Simulation summary

## InAlNbSe5 (P1)
r2SCAN+rVV10 results
V/N: 25 A^3/atom

## Zr2VCrAs2 (Immm, no. 71)
r2SCAN results
V/N: 17 A^3/atom

## ScPdB (Pmmm)
r2SCAN results
volumetric mass density: 6.70 g/cm^3
E_coh: 5.59 eV per atom
D(EF): 0.30 per eV per atom

## ringwoodite (magnesium orthosilicate)
HSEsol results
calculated VBM–CBM gap: 7.1 eV
lab value: Mg2SiO4 (Pnma): optical gap = 8.4 eV (optical absorption and reflectivity)

## ScAsS (Cmcm)
r2SCAN results
V/N: 20 A^3/atom

## TiCu3P2 (C2/m)
r2SCAN+rVV10 results
net magnetic moment μ: 0.0 μ_B/atom

## NaAuF2 (R-3m, no. 166)
derived from G₀W₀@HSE06 results
band gap increase from HSE06 to G0W0: 1.15 eV

## Li2Y2FeS5 (P21/m)
r2SCAN results
formation energy per atom: -1.8 eV per atom

## InRuO4 (P2/c)
r2SCAN results
volumetric mass density: 6.65 g/cm^3
E_hull (compound itself excluded from the hull): -2 meV per atom
E_coh: 4.72 eV per atom

## LiYVO4 (Pnma, no. 62)
r2SCAN+U results
volumetric mass density: 3.91 g/cm^3
E_hull (compound itself excluded from the hull): 91 meV per atom

## W2RuSi3 (P21, no. 4)
r2SCAN results
V/N: 14 A^3/atom

## Ni2FeF7 (C2221, no. 20)
r2SCAN+U results
volumetric mass density: 4.50 g/cm^3
E_hull (compound itself excluded from the hull): 31 meV per atom

## Hg3IrO6 (R-3c, no. 167)
HSE06 results
calculated Eg (direct): 1.61 eV

## Co4Rh5Pt (P-3m1, no. 164)
r2SCAN+DMFT at 600 K with a fixed double counting results
spectral weight on magnetic ions normalised to the total at the poorer edge of the DMFT energy gap, assigned 0 if there is no gap or a broad band sets it: 0.00 %

## Mg2Pt2H (Cmce, no. 64), (2 2 1) facet
PBEsol results
workfunction: 4.3 eV

## BiNb2O7 (P21/c, no. 14)
r2SCAN+rVV10 results
calculated VBM–CBM gap: 2.3 eV

## NaMn6O8(PO4) (I41/acd)
r2SCAN+U results
shear elastic modulus: 86 GPa
modulus of elasticity: 221 GPa

## Mg2(SO4)S (P-1, no. 2)
r2SCAN+rVV10 results
V/N: 13 A^3/atom

## NbMn2Rh3 (P-6m2, no. 187)
r2SCAN results
net magnetic moment μ: 0.0 μ_B/atom

## NaFe4N4 (P1)
r2SCAN results
shear elastic modulus: 35 GPa
modulus of elasticity: 94 GPa

## CuHgO2 (P21/c), (10-1) surface
r2SCAN results
surface formation energy: 0.6 J m-2

## Co3Ni (P63/mmc, no. 194), (30-31) facet
r2SCAN results
workfunction: 4.8 eV

## BiSc3O6 (P21/m)
r2SCAN+rVV10 results
V/N: 13 A^3/atom

## LaTi15O24 (R-3, no. 148)
r2SCAN+U results
formation energy per atom: -3.2 eV per atom